Calculated properties

According to DFT-r2SCAN, Nb$_{4}$Ga$_{3}$ (space group #139) has an average volume per atom of 17.1 Å³ per atom.
At the PET-OMat-S (machine-learned potential) level, ordered MgS$_{0.25}$Se$_{0.5}$Te$_{0.25}$ (space group #21) (-0.8% [001] uniaxial strain) shows an average volume per atom of 27.6 Å³ per atom.
According to r2SCANh, RaSnF₆ (space group R3̄) has an average volume per atom of 15.3 Å³ per atom.
According to DFT-PBEsol, BaVAs$_{2}$O$_{8}$ (space group #12) has an average volume per atom of 14.4 Å³ per atom. Experiment gives BaVAs2O8 (P21/c) a volume of 13.99 Å³/atom (diffraction).
At the DFT-HSE06 level, CsPdO6Br (space group P312) shows an average volume per atom of 16.3 Å³ per atom.
According to DFT-r2SCAN, Ta$_{3}$Pd (space group #65) (at p = 4 GPa) has an average volume per atom of 16.8 Å³ per atom.
At the SevenNet-l3i5 (machine-learned potential) level, PdAl$_{2}$ (space group #225) ((110) in-plane biaxial strain of -1.5%) shows an average volume per atom of 17.3 Å³ per atom.
According to DFT-PBEsol, LaWN$_{3}$ (space group #12) has an average volume per atom of 15.7 Å³ per atom.